| crystal | space group | case | method | remark | result | expt. |
|---|---|---|---|---|---|---|
| LaNdCrO₄ | I4mm, no. 107 | - | PBEsol | - | energy of formation -2.88 eV per atom | - |
| TiVMoC₂ | R3m, no. 160 | - | PET-OMAD-S (machine-learned potential) | - | bulk modulus 229 GPa | - |
| Pb₂SSe | P4/nmm, no. 129 | - | LDA (VWN) | - | theoretical smallest direct gap 0.241 eV | PbS0.5Se0.5 (alloy, Fm-3m): band gap = 0.33 eV (300 K) |
| LaOs₃Pb₂ | P6/mmm, no. 191 | at 3 GPa | PET-OMat-S (machine-learned potential) | - | volume 20.9 Å³ per atom | - |
| GeSi2 | P-3m1 | -1% biaxial strain in the (0001) plane | r2SCAN | - | lowest optical phonon at the zone centre (negative if imaginary) 77.02 cm⁻¹ | - |
| Fe₂CoNi₅ | P4/mmm, no. 123 | - | PET-OMat-S (machine-learned potential) | - | volume 11.0 Å³ per atom | - |
| SrGaSi₂ | P4/mmm, no. 123 | at 0.5 GPa | PBE+SOC | - | density of states within about 0.2 eV of the Fermi level 0.517 states/eV per atom | - |
| BP | P6̄m2, no. 187 | -1% biaxial strain in the (0001) plane | GFN1-xTB (tight binding) | - | lowest optical phonon at the zone centre (negative if imaginary) -280.4 cm⁻¹ | - |
| TaSe₂ | P6₃/mmc, no. 194 | at 1 GPa | optB88-vdW | - | density of states within about 0.2 eV of the Fermi level 0.829 states/eV per atom | - |
| half-Heusler ScPtSb | - | - | PBEsol | - | Poisson's ratio (Hill average) 0.297; longitudinal speed of sound in a polycrystal 4.609 km/s; transverse speed of sound in a polycrystal 2.476 km/s; elastic Debye temperature 298.7 K | - |
| W₂Nb | Fmmm, no. 69 | - | PBE | - | volume 16.7 Å³ per atom | - |
| TaMoSe₄ | - | nanosheet, +1% uniaxial strain in its plane, at right angles to a shortest lattice vector | PBEsol | - | work function 5.49 eV | - |
| W₄SSe₇ | P3m1, no. 156 | - | LDA | - | theoretical band gap 0.78 eV | - |
| Bi₂AuAlSe₅ | P3m1, no. 156 | - | rev-vdW-DF2 | doubtful | density of states within about 0.2 eV of the Fermi level 0.164 states/eV per atom | - |
| cubic perovskite PbTiO₃ | - | - | PBEsol | without LO-TO splitting | top optical phonon 485 cm⁻¹ | PbTiO3 (tetragonal perovskite, P4mm): highest zone-centre phonon = 626.8 cm⁻¹ (ceramic, 300 K, unpolarised Raman) |
| Mn5Si3-type Ta₅Si₃ | - | - | r2SCAN+rVV10 | - | density of states within about 0.4 eV of the Fermi level 0.578 states/eV per atom | - |